DFT results

AlB2-type tantalum diboride (No. 191) (under 6 GPa pressure) was studied in PBEsol, where its volume per atom equals 8.9 Å3/atom. In the lab, TaB2 (P6/mmm) at ambient pressure shows a volume of 8.98 Å³/atom (diffraction).